BaIn2Se4 (Fddd): theory against experiment

Band gap. Calculations give 2.67 eV with hybrid DFT (HSE06), 2.63 eV with HSEsol, 3.04 eV with HISS and 2.22 eV with r2SCAN+rVV10. Measurements give 2.62 eV (single crystal, 11 K, optical energy gap).